Simulation summary

At the r2SCAN level, Sc2MgGa2 (P4/mbm, No. 127) shows a V/N of 19.9 Å3/atom. Experimentally, Sc2MgGa2 (P4/mbm) has a volume of 20.07 Å³/atom (293 K, diffraction).
At the r2SCAN level, CrB-type ScSi (Cmcm, No. 63) shows a V/N of 18.1 Å3/atom.
At the r2SCAN level, Zr4MoZn3 (Im-3m, No. 229) shows a V/N of 18.5 Å3/atom.
At the r2SCAN level, Rb2SiAs2 (Ibam) shows a V/N of 32.5 Å3/atom.